naphthalene (C10H8): calculated and measured properties

Band gap
- experiment: 3.9 eV (optical gap, lowest singlet exciton)
- experiment: 5.0 eV (lower end of the quoted range of measured gaps)
- experiment: 5.5 eV (upper end of the quoted range of measured gaps)
- calculated, DD-RSH-CAM: 5.43 eV
- calculated, vdW-DF3-opt2: 2.91 eV
- calculated, TASK: 3.62 eV
- calculated, PBEsol+D3: 3.05 eV
- calculated, rVV10: 2.93 eV
- calculated, HSE06+D3(BJ): 3.89 eV
- calculated, DFT (LDA): 2.94 eV
- calculated, B3PW91: 4.29 eV
- calculated, HSE06+D3: 4.00 eV
- calculated, DD-r²SCANH: 5.15 eV
- calculated, SCC-DFTB+LJ (tight binding): 3.50 eV
- calculated, non-SCC DFTB+LJ (tight binding): 3.70 eV
- calculated, SOGGA: 2.99 eV
- calculated, DFT-HSE06: 3.83 eV

Formation energy
- experiment: 78.53 kJ/mol, or 0.04522 eV/atom (formation enthalpy, 298.15 K, combustion calorimetry)
- calculated, rVV10: -0.102 eV/atom
- calculated, PET-MAD-S 1.6+D3(BJ) (machine-learned potential): -0.027 eV/atom
- calculated, r²SCAN+D3(BJ)-ATM: -0.067 eV/atom
- calculated, r²SCAN+D3(BJ): -0.063 eV/atom
- calculated, r²SCAN+rVV10: -0.005 eV/atom
- calculated, SevenNet-0+D3(BJ) (machine-learned potential): -0.086 eV/atom
- calculated, vdW-DF3-opt2: -0.012 eV/atom

Volume
- experiment: 9.50 Å³/atom (80 K, diffraction)
- experiment: 9.51 Å³/atom (293 K, diffraction)
- experiment: 10.22 Å³/atom (173 K, diffraction)
- calculated, rVV10: 9.226 Å³/atom
- calculated, r²SCAN+D3(BJ)-ATM: 9.305 Å³/atom
- calculated, vdW-DF3-opt2: 9.068 Å³/atom
- calculated, r²SCAN+D3(BJ): 9.161 Å³/atom
- calculated, PBEsol+D3(BJ): 8.781 Å³/atom
- calculated, HSE06+D3(BJ): 9.201 Å³/atom
- calculated, SevenNet-0+D3(BJ) (machine-learned potential): 8.977 Å³/atom
- calculated, r²SCAN+rVV10: 9.09 Å³/atom
- calculated, PET-MAD-S 1.6+D3(BJ) (machine-learned potential): 9.314 Å³/atom
- calculated, HSE06+D3: 9.533 Å³/atom
- calculated, DFT (LDA): 8.528 Å³/atom